First-principles data

| Formula | Symmetry | System | Functional | Remark | Result | experimental value |
|---|---|---|---|---|---|---|
| AgRbF₃ | Pm3̄m | initial space group: Pm-3m | DFT (PBE) | - | bulk modulus 56 GPa | - |
| CoNiAl2 | Cmmm | +0.5% biaxial strain in the (001) plane | MEAM (force field) | doubtful: it relaxed to a cell whose proportions differ from the given one's by over 8% | energy relative to the unstrained cell 0.390 meV/atom; mean in-plane stress, positive in tension 1.014 GPa | - |
| MoW₃O₈ | P6̄m2 | - | r2SCAN+rVV10 | - | elastic constant C13 13.36 GPa; elastic constant C33 62.23 GPa; elastic constant C44 13.71 GPa; Poisson's ratio (Hill average) 0.262 | - |
| WRuO₅ | P4/nmm | - | DFT-LDA | doubtful: it includes the strain energy of another functional's geometry | energy relative to the I4mm order -31.16 meV/atom | - |
| β-GaS | - | (0001) in-plane biaxial strain of +3%, no out-of-plane cell relaxation | r2SCAN+D3(BJ) | - | energy relative to the unstrained cell 17.58 meV/atom; mean in-plane stress, positive in tension 4.080 GPa | - |
| PtTaS₄ | P2/m | - | rev-vdW-DF2 | - | energy of formation -0.80 eV per atom | - |
| In₂Ni₃Sb₂ | C2/m | (001) in-plane biaxial strain of -1.5% | PET-OMat-S (machine-learned potential) | - | volume 18.1 Å³ per atom | - |
| Zn₅CdO₆ | Cm | +0.8% uniaxial strain parallel to [001] | PET-MAD-S 1.6 (machine-learned potential) | - | volume 12.5 Å³ per atom | - |
| VNb₃CN₃ | Pmm2 | -1% uniaxial strain parallel to [010] | PET-OMAD-S (machine-learned potential) | - | energy relative to the unstrained cell 1.735 meV/atom; uniaxial stress, positive in tension -5.574 GPa | - |
| LaAsO₄ | I4₁/amd | 16 GPa | HSE06+D3(BJ)-ATM | - | calculated band gap 6.43 eV | - |
| NiRhMnGe | F4̄3m | - | DFT (PBEsol) | - | net moment 1.03 μB per atom | - |
| α-CsCl | Pm-3m | at 1.5 GPa | MACE-MPA-0 (machine-learned potential) | - | volume 34.3 Å³ per atom | CsCl (Pm-3m) at ambient pressure: volume = 35.04 Å³/atom (diffraction) |
| Pb3ZrSn2O9 | P4/mmm | - | rSCAN | doubtful: the cell isn't fully relaxed | calculated band gap 2.59 eV | - |
| bcc Fe | Im3̄m | (111) in-plane biaxial strain of +4.5% | revPBE | - | density of states within about 0.2 eV of the Fermi level 0.889 states/eV per atom; mean Fermi velocity 4.053 10⁵ m/s; spin polarisation near the Fermi level 36.41 %; largest spin moment on one atom 2.289 μB | unstrained Fe (Im-3m): ordered moment = 2.18 μB (for Fe, net of 3d and 4s parts, neutron diffraction) |
| NiCo₃Si₈ | I4/mmm | (001) in-plane biaxial strain of -1% | PET-OMat-S (machine-learned potential) | - | energy relative to the unstrained cell 1.596 meV/atom; mean in-plane stress, positive in tension -1.994 GPa | - |
| In₂AlSc₃N₆ | P31m | - | DFT (r2SCAN) | - | calculated smallest direct gap 2.302 eV | - |